Simulation summary

Co<sub>3</sub>Ge (space group Fm-3m) by r2SCAN → atomic volume 11.3 Å³ per atom
KGaTi2O6 (space group C2/c) by r²SCAN+rVV10 → atomic volume 12.9 Å³ per atom
YPt<sub>3</sub>Be<sub>2</sub> (space group P6/mmm) by r2SCAN → atomic volume 14.9 Å³ per atom
Sc<sub>2</sub>Ti<sub>2</sub>C<sub>3</sub> (space group C2/m) by r2SCAN → atomic volume 13.0 Å³ per atom
KCa<sub>4</sub>Hg<sub>2</sub>GaC<sub>16</sub> (space group P3m1) by r²SCAN+rVV10 → atomic volume 15.2 Å³ per atom
Ca<sub>2</sub>Y<sub>2</sub>HfCO<sub>2</sub>N<sub>2</sub> (space group R3m) by r2SCAN → atomic volume 14.0 Å³ per atom
La<sub>3</sub>InS<sub>6</sub> (space group P2<sub>1</sub>2<sub>1</sub>2) by r2SCAN → atomic volume 24.4 Å³ per atom; vs experiment: volume = 24.05 Å³/atom (diffraction)
Li<sub>4</sub>GeSe<sub>4</sub> (space group Pnma) by r²SCAN+rVV10 → atomic volume 21.4 Å³ per atom
Ba<sub>2</sub>Cu<sub>2</sub>ThSe<sub>5</sub> (space group C2/m) by r2SCAN → atomic volume 26.9 Å³ per atom
CsHf2Ir8Sb2 (space group P4/mmm) by r2SCAN → atomic volume 20.1 Å³ per atom
PbBi<sub>6</sub>O<sub>4</sub>(PO<sub>4</sub>)<sub>4</sub> (space group P-1) by HSE06 → atomic volume 14.0 Å³ per atom; vs experiment: volume = 13.91 Å³/atom (293 K, diffraction)
K<sub>3</sub>TaS<sub>4</sub> (space group Pnma) by r²SCAN+rVV10 → atomic volume 28.6 Å³ per atom; vs experiment: volume = 29.71 Å³/atom (293 K, diffraction)
Ti<sub>5</sub>Al<sub>7</sub> (space group C2/m) by r2SCAN → atomic volume 15.9 Å³ per atom
MgZnGa<sub>2</sub>Al<sub>2</sub>Te<sub>2</sub>Se<sub>6</sub> (space group P1) by r²SCAN+rVV10 → atomic volume 26.1 Å³ per atom
ZnTi<sub>6</sub>N<sub>4</sub> (space group Cmcm) by r2SCAN → atomic volume 11.2 Å³ per atom
Zn3OF4 (space group Cmcm) by r²SCAN+rVV10 → atomic volume 12.2 Å³ per atom
Zn<sub>16</sub>PdSn<sub>7</sub>O<sub>32</sub> (space group C2/m) by r²SCANh → atomic volume 11.4 Å³ per atom
AlVO<sub>4</sub> (space group I-4) by r²SCAN+U → atomic volume 20.2 Å³ per atom
MgTaIrZn (space group F-43m) by r2SCAN → atomic volume 15.2 Å³ per atom
Ba<sub>3</sub>Re<sub>2</sub>O<sub>9</sub> (space group R-3m) by r2SCAN → atomic volume 14.0 Å³ per atom
Mn<sub>2</sub>Ir<sub>3</sub>Ga<sub>2</sub> (space group Immm) by r2SCAN → atomic volume 14.0 Å³ per atom
Ho<sub>6</sub>ScSe<sub>8</sub> (space group Fm-3m) by r2SCAN → atomic volume 24.3 Å³ per atom
Mg<sub>2</sub>NiZn<sub>2</sub>Ge (space group C2/m) by HSE06 → atomic volume 15.7 Å³ per atom
LuUO<sub>4</sub> (space group I4<sub>1</sub>/amd) by HSE06 → atomic volume 12.3 Å³ per atom